First-principles data

HSE12s+SOC predicts that W2HfN (space group P4/nmm) has a calculated band gap of 0.00 eV.

HSE06 gives La2S2HF (space group Pmmn) a calculated band gap of 3.19 eV.

PBEsol+DMFT predicts that A15 IrTi3 (+1.5% uniaxial strain along [110]) has a calculated band gap of 0.00 eV. When unstrained IrTi3 (Pm-3n) is measured, the band gap is 0 eV (a metal, no gap).

DD-PBE0 predicts that CaIrO3-type magnesium metagermanate has a calculated band gap of 5.63 eV. In experiments on MgGeO3 (Pbca), the optical gap is 5.68 eV (polycrystal, 295 K, diffuse reflectance).

TASK predicts that CdNb2O6 (space group C2/m) has a calculated band gap of 4.25 eV.

WC gives Pt4Rh3Mo (space group I4/mmm) a calculated band gap of 0.00 eV.

PBEsol gives Al2In2PAs3 (space group Cmm2) (+3% biaxial strain in the (001) plane, other dimensions held) a calculated band gap of 0.50 eV.

r2SCAN predicts that AlRu2Lu3 (space group P4/mmm) (-1.2% biaxial strain in the (001) plane) has a calculated band gap of 0.00 eV.

mTASK gives BaZn2Si2O7 (space group Cmcm) a calculated band gap of 5.95 eV.

EV93 gives ZrS3 (space group Cmcm) (+1.5% uniaxial strain along [001]) a calculated band gap of 1.38 eV. In experiments on unstrained ZrS3 (monoclinic, P21/m), the optical gap is 2.17 eV (single crystal, optical transmission).

HSE06 gives NiMnGe (space group P6_3/mmc) (spins parallel) a calculated band gap of 0.00 eV.

MS2 gives ordered Sn0.25Si0.75 (space group P-4m2) a calculated band gap of 0.49 eV.

HSE06+D3 predicts that carbon dioxide (CO2) (space group P4_2/mnm) has a calculated band gap of 8.33 eV.

HSE06 predicts that In2Hg2MgSr (space group P-3m1) (on the lattice of SrMgAg2In2) has a calculated band gap of 0.00 eV.

PBEsol gives anatase-type tin dioxide (space group I4_1/amd) (remark: doubtful: two programs disagree under PBEsol) a calculated band gap of 1.49 eV. In experiments on SnO2 (phase not stated), the band gap is 3.5 eV (approximate value, undoped n-type).

HSE06 gives BaPt2As (space group I-42d) a calculated band gap of 0.00 eV.